Lattice constant a: calculated and measured

CdHgC4N4S4 (I-4)
- expt.: 11.48 Å
- expt.: 11.487 Å (tetragonal)
- calculated, r2SCAN meta-GGA: 11.62 Å

PuB12 (Fm-3m)
- expt.: 7.484 Å (fcc)
- calculated, GGA-PBEsol: 7.417 Å

Tl2SnCl6 (Fm-3m)
- expt.: 9.99 Å (K2PtCl6 type (J1_1))
- expt.: 9.97 Å (K2PtCl6 type)
- calculated, r2SCAN meta-GGA: 10.02 Å
- calculated, GGA-PBEsol: 9.865 Å
- calculated, GGA-PBE: 10.28 Å

Cd3As2 (I41/acd)
- expt.: 12.6 Å (tetragonal)
- expt.: 12.665 Å (body-centred tetragonal I41/acd, single crystal, X-ray diffraction)
- calculated, GGA-PBEsol: 12.6 Å
- calculated, PBE0: 12.82 Å
- calculated, GGA-PBE: 12.87 Å

rhombohedral Ba2BiSbO6
- expt.: 6.059 Å (diffraction)
- expt.: 6.057 Å (diffraction)
- calculated, HSE06 hybrid DFT: 6.066 Å
- calculated, GGA-PBEsol: 6.07 Å
- calculated, GGA-PBE: 6.143 Å

Ba2DyNbO6 (Fm-3m)
- expt.: 8.453 Å
- calculated, GGA-PBEsol: 8.413 Å

12R-Cs2NaCrF6
- expt.: 6.243 Å (diffraction)
- expt.: 6.231 Å (12L elpasolite, Cs2NaCrF6 type)
- calculated, PBE+U: 6.359 Å

NdPt2Ge2 (I4/mmm)
- expt.: 4.38 Å (CeAl2Ga2 type)
- calculated, GGA-PBEsol: 4.269 Å

NdRu2Si2 (I4/mmm)
- expt.: 4.169 Å (diffraction)
- expt.: 4.189 Å (diffraction)
- expt.: 4.18 Å (diffraction)
- calculated, GGA-PBEsol: 4.165 Å

BaPtGe3 (I4mm)
- expt.: 4.564 Å (293 K, Guinier powder XRD)
- calculated, r2SCAN meta-GGA: 4.596 Å

A15 Cr3Pt (Pm-3n)
- expt.: 4.706 Å (A15)
- expt.: 4.712 Å (diffraction)
- calculated, r2SCAN meta-GGA: 4.636 Å
- calculated, GGA-PBEsol: 4.614 Å

FeSi-type RuSi (P213)
- expt.: 4.7 Å (cubic, T^4)
- expt.: 4.73 Å (FeSi type (B20))
- expt.: 4.703 Å (FeSi type)
- expt.: 4.707 Å (B20)
- calculated, DFT-LDA: 4.664 Å
- calculated, HSE06 hybrid DFT: 4.684 Å
- calculated, GGA-PBEsol: 4.69 Å